Simulation summary

| Compound | Space group | System | Functional | V/N [Å³ per atom] | experiment |
|---|---|---|---|---|---|
| ordered In$_{0.5}$Ga$_{0.5}$Se | P3m1 | P = 1 GPa | vdW-DF3-opt1 | 25.6 | - |
| titanium cobalt silicide TiCoSi | P$\bar{6}$2m | uniaxial strain ε = -1.2% along [11$\bar{2}$0] | PET-MAD-S 1.6 (machine-learned potential) | 12.7 | - |
| Si | Ia-3 | -2.4% biaxial strain in the (001) plane | hybrid DFT (HSE06) | 17.4 | unstrained Si (Ia-3): volume = 18.26 Å³/atom (diffraction) |
| YNb2Ru3 | P4/mmm | - | MACE-MPA-0 (machine-learned potential) | 17.6 | - |
| barium calcium magnesium oxide BaCa$_{2}$MgO | P4/mmm | - | OFR2 | 27.0 | - |
| Hg$_{2}$AsI$_{2}$ | P$\bar{1}$ | - | r2SCAN+D3(BJ) | 33.8 | - |
| Ga3AlNAs3 | Amm2 | - | GFN1-xTB (tight binding) | 20.5 | - |
| intermetallic Ti$_{3}$Mo$_{2}$Zn | P4/mmm | - | DFT-PBEsol | 15.3 | - |
| CuPtAg4 | C2/m | - | HISS | 16.3 | - |
| Cu$_{2}$SiS$_{2}$Te | Imm2 | P = 12 GPa | DFT (LDA) | 17.2 | - |
| indium niobium oxide InNbO$_{4}$ | Cmcm | - | MACE-MPA-0 (machine-learned potential) | 15.7 | InNbO4 (P2/c): volume = 11.96 Å³/atom (diffraction) |
| Ga$_{2}$In$_{3}$P$_{3}$As$_{2}$ | Imm2 | -1% (001) biaxial strain | HISS | 23.8 | - |
| ordered In$_{0.75}$Al$_{0.25}$As | P3m1 | +0.75% (0001) biaxial strain | r2SCAN+D3(BJ)-ATM | 27.0 | - |
| InSiTe3 | P-31m | - | r2SCAN+rVV10 | 31.3 | - |
| ordered Mg$_{0.4}$Zn$_{0.6}$O | I$\bar{4}$m2 | -3% (001) biaxial strain | rigid-ion Morse (force field) | 11.7 | - |
| zinc manganese oxide ZnMnO$_{3}$ | R$\bar{3}$ | - | hybrid DFT (HSE06) | 9.7 | - |